Q: What does PBEsol give for Heusler VFe2Al?
A: The atomic volume is 11.2 Å³/atom.

Q: What does PET-OMAD-S (machine-learned potential) give for In2PN (P-4m2, no. 115)?
A: The atomic volume is 20.0 Å³/atom.

Task: estimate the r2SCAN result for B2 GaRu (Pm-3m).
Answer: atomic volume 13.5 Å³/atom
When it is measured, the volume is 13.64 Å³/atom (diffraction).

Task: estimate the LDA result for rock-salt LuS (Fm-3m, no. 225).
Answer: atomic volume 18.3 Å³/atom
In experiments on LuS (Fm-3m), the volume is 18.85 Å³/atom (diffraction).

Task: estimate the LDA result for BaMg2Bi2 (C2/m, no. 12).
Answer: atomic volume 32.3 Å³/atom
In experiments on BaMg2Bi2 (P-3m1), the volume is 33.63 Å³/atom (diffraction).

Q: What does PET-OMAD-S (machine-learned potential) give for TiWC (I-4m2, no. 119)?
A: The atomic volume is 12.6 Å³/atom.

Q: What does PET-OMAD-S (machine-learned potential) give for antifluorite Na2Se (Fm-3m, no. 225) (+0.5% biaxial strain in the (111) plane)?
A: The atomic volume is 26.2 Å³/atom.
In experiments on unstrained Na2Se (Fm-3m), the volume is 26.31 Å³/atom (diffraction).

Task: estimate the WC result for InAl3As4 (P-43m).
Answer: atomic volume 24.5 Å³/atom

Task: estimate the PBEsol result for NbMo2B6 (R-3m).
Answer: atomic volume 8.8 Å³/atom

Task: estimate the SCAN result for Mo3Ni (Pm-3m, no. 221).
Answer: atomic volume 14.2 Å³/atom

Task: estimate the PBEsol result for Na2HgO2 (I4/mmm).
Answer: atomic volume 15.5 Å³/atom
When it is measured, the volume is 15.58 Å³/atom (diffraction).

Q: What does revPBE give for InP (-1.5% uniaxial strain along [001])?
A: The atomic volume is 27.0 Å³/atom.
Measurements on unstrained InP (F-43m) find a volume of 25.27 Å³/atom (diffraction).

Q: What does EAM (force field) give for B2 CoAl (Pm-3m)?
A: The atomic volume is 13.1 Å³/atom.

Q: What does PET-OMAD-S (machine-learned potential) give for B20 PtAl (P213) (at 7.5 GPa)?
A: The atomic volume is 13.9 Å³/atom.

Q: What does PBEsol give for NaCl-type LaBi?
A: The atomic volume is 35.2 Å³/atom.

Task: estimate the PET-OMAD-S (machine-learned potential) result for B3 ZnO (at 3 GPa).
Answer: atomic volume 11.6 Å³/atom
Experiment gives ZnO (P63mc) at ambient pressure a volume of 11.90 Å³/atom (293 K, diffraction).

Q: What does PET-OMAD-S (machine-learned potential) give for LaAg (R-3m, no. 166)?
A: The atomic volume is 26.7 Å³/atom.
Measurements on LaAg (Pm-3m) find a volume of 26.58 Å³/atom (diffraction).

Task: estimate the PET-MAD-S 1.6 (machine-learned potential) result for Ti2AlN (P63/mmc) (-1% biaxial strain in the (0001) plane).
Answer: atomic volume 13.0 Å³/atom

Q: What does vdW-DF2 give for Ti3InGe (Pm-3m, no. 221)?
A: The atomic volume is 22.6 Å³/atom.

Task: estimate the LDA result for scheelite-type BaMoO4 (I41/a) (at 6 GPa).
Answer: atomic volume 14.6 Å³/atom
Experimentally, BaMoO4 (I41/a) at ambient pressure has a volume of 16.67 Å³/atom (298 K, diffraction).

Task: estimate the r2SCAN result for TaSiC2 (P-6m2, no. 187).
Answer: atomic volume 11.8 Å³/atom

Q: What does PET-OMAD-S (machine-learned potential) give for antifluorite Rb2S?
A: The atomic volume is 37.6 Å³/atom.
When it is measured, the volume is 37.31 Å³/atom (diffraction).

Q: What does r2SCAN give for Zr2TiN (P63/mmc, no. 194)?
A: The atomic volume is 16.8 Å³/atom.

Task: estimate the PBE result for gamma-CuBr (at 1.5 GPa).
Answer: atomic volume 22.7 Å³/atom
In experiments on CuBr (F-43m) at ambient pressure, the volume is 23.09 Å³/atom (diffraction).

Task: estimate the PBEsol result for CdO (Fm-3m).
Answer: atomic volume 13.0 Å³/atom
In the lab, it shows a volume of 12.95 Å³/atom (diffraction).

Q: What does r2SCAN give for D022 VAl3 (+1% biaxial strain in the (001) plane)?
A: The atomic volume is 14.7 Å³/atom.

Q: What does PBE+SOC give for Nb?
A: The atomic volume is 18.3 Å³/atom.
Experiment gives Nb (Im-3m) a volume of 18.07 Å³/atom (diffraction).

Q: What does PBEsol give for KTiS2 (P-3m1, no. 164)?
A: The atomic volume is 19.9 Å³/atom.

Task: estimate the revTPSS result for rock-salt BaS (Fm-3m) (-1.6% biaxial strain in the (110) plane).
Answer: atomic volume 32.3 Å³/atom
In experiments on unstrained BaS (Fm-3m), the volume is 32.58 Å³/atom (diffraction).

Q: What does LCBOP (force field) give for diamond (C) (+0.8% biaxial strain in the (001) plane)?
A: The atomic volume is 5.7 Å³/atom.
In the lab, unstrained C (Fd-3m) shows a volume of 5.67 Å³/atom (diffraction).

Q: What does r2SCAN give for fluorite-type AuIn2?
A: The atomic volume is 23.7 Å³/atom.
In the lab, it shows a volume of 22.91 Å³/atom (diffraction).

Q: What does PBE give for TaNbGe (P3m1, no. 156)?
A: The atomic volume is 18.4 Å³/atom.